DFT results

Task: estimate the DFT-LDA result for cubic LiBa4Ru3O12 [Im-3m, no. 229] (remark: not the ground state).
Answer: density of states N(E) averaged over approximately EF ± 0.4 eV 0.712 states/eV per atom and maximum local spin moment 0.001 μB

Q: What does r2SCAN+SOC give for a substitutional Li impurity at the Au site in tetragonal ZrAu [P4/mmm, no. 123] (1-in-16 replacement)?
A: The density of states N(E) averaged over approximately EF ± 0.4 eV is 0.956 states/eV per atom.

Task: estimate the rev-vdW-DF2 result for hexagonal LaRh2 [P63/mmc, no. 194].
Answer: density of states N(E) averaged over approximately EF ± 0.4 eV 0.734 states/eV per atom

Q: What does DFT-LDA give for hexagonal Ba6GaBiSb [P-6, no. 174]?
A: The density of states N(E) averaged over approximately EF ± 0.4 eV is 0.966 states/eV per atom.

Task: estimate the rVV10 result for hexagonal ruthenium(III) iodide [P63/mcm, no. 193].
Answer: density of states N(E) averaged over approximately EF ± 0.4 eV 0.937 states/eV per atom

Q: What does r2SCAN+SOC give for a neutral vanadium antisite on the Sb site (next to 10 Ti) in monoclinic Ti10VSb5 [C2, no. 5] (supercell size: 32 atoms)?
A: The density of states N(E) averaged over approximately EF ± 0.4 eV is 0.933 states/eV per atom.

Task: estimate the DFT-LDA result for V5S8 [C2/m].
Answer: density of states N(E) averaged over approximately EF ± 0.4 eV 0.674 states/eV per atom, spin polarization near EF 18.04 % and maximum local spin moment 1.415 μB
In experiments on it, the ordered moment is 1.5 μB (for V, neutron diffraction).

Task: estimate the N12 result for a substitutional Sb impurity at the Si site in tetragonal LaCu2GeSi [I4mm, no. 107] (1-in-5 replacement).
Answer: density of states N(E) averaged over approximately EF ± 0.4 eV 0.277 states/eV per atom

Task: estimate the N12 result for trigonal Ni6AuAg3In2 [P3m1, no. 156].
Answer: density of states N(E) averaged over approximately EF ± 0.4 eV 1.053 states/eV per atom

Task: estimate the DFT (PBEsol) result for In2TeSe [R-3m].
Answer: density of states N(E) averaged over approximately EF ± 0.4 eV 0.468 states/eV per atom

Task: estimate the r2SCAN meta-GGA result for a substitutional Ge impurity at the Ga site in hexagonal LaRu2Ga3 [P6/mmm, no. 191] (1-in-18 replacement).
Answer: density of states N(E) averaged over approximately EF ± 0.4 eV 0.751 states/eV per atom

Q: What does r2SCAN+SOC give for orthorhombic La2AgZn4Ge3 [C222, no. 21]?
A: The density of states N(E) averaged over approximately EF ± 0.4 eV is 0.260 states/eV per atom.

Q: What does GFN1-xTB (tight binding) give for monoclinic GeSiC [Cm, no. 8]?
A: The density of states N(E) averaged over approximately EF ± 0.4 eV is 0.087 states/eV per atom.

Q: What does DFT (PBEsol) give for TiTaMo2 [P4/mmm]?
A: The density of states N(E) averaged over approximately EF ± 0.4 eV is 1.163 states/eV per atom.

Q: What does GAM give for a substitutional Cr impurity at the Cu site (site 1 of 2) in orthorhombic Cu3SbS4 [Pmn21, no. 31] (1-in-12 replacement)?
A: The density of states N(E) averaged over approximately EF ± 0.4 eV is 0.442 states/eV per atom.

Task: estimate the DFT-LDA result for a substitutional W impurity at the Sc site in NiAs-type scandium monotelluride (doped with 25% tungsten).
Answer: density of states N(E) averaged over approximately EF ± 0.4 eV 0.796 states/eV per atom

Q: What does r2SCAN meta-GGA give for Sc2Pt2In [P4/mbm]?
A: The density of states N(E) averaged over approximately EF ± 0.4 eV is 0.597 states/eV per atom.

Task: estimate the HSE06 hybrid DFT result for a substitutional P impurity at the Te site (7-fold site) in orthorhombic Sc7Si2Te2 [Imm2, no. 44] (1-in-6 replacement).
Answer: density of states N(E) averaged over approximately EF ± 0.4 eV 0.609 states/eV per atom

Task: estimate the BEEF-vdW result for hexagonal Cr2RhN [P-6m2, no. 187].
Answer: density of states N(E) averaged over approximately EF ± 0.4 eV 0.922 states/eV per atom

Task: estimate the r2SCAN meta-GGA result for a neutral Si monovacancy (site 1 of 2) in triclinic Sn3Ge3Si [P1, no. 1] (supercell size: 42 atoms).
Answer: density of states N(E) averaged over approximately EF ± 0.4 eV 0.145 states/eV per atom

Task: estimate the HISS result for orthorhombic Pt5Pd2Zn [Pbam, no. 55].
Answer: density of states N(E) averaged over approximately EF ± 0.4 eV 0.674 states/eV per atom

Task: estimate the DFT-LDA result for a neutral O interstitial in Ca4CuGa [I422] (24-atom cell).
Answer: density of states N(E) averaged over approximately EF ± 0.4 eV 0.832 states/eV per atom

Q: What does BEEF-vdW give for a neutral Y monovacancy in tetragonal Mg2YSnN [P4/mmm, no. 123] (supercell size: 30 atoms)?
A: The density of states N(E) averaged over approximately EF ± 0.4 eV is 0.309 states/eV per atom.

Q: What does DFT (PBEsol) give for a neutral Ni monovacancy in tetragonal NiAg2Zn5 [I4/mmm, no. 139] (supercell size: 32 atoms)?
A: The density of states N(E) averaged over approximately EF ± 0.4 eV is 0.269 states/eV per atom.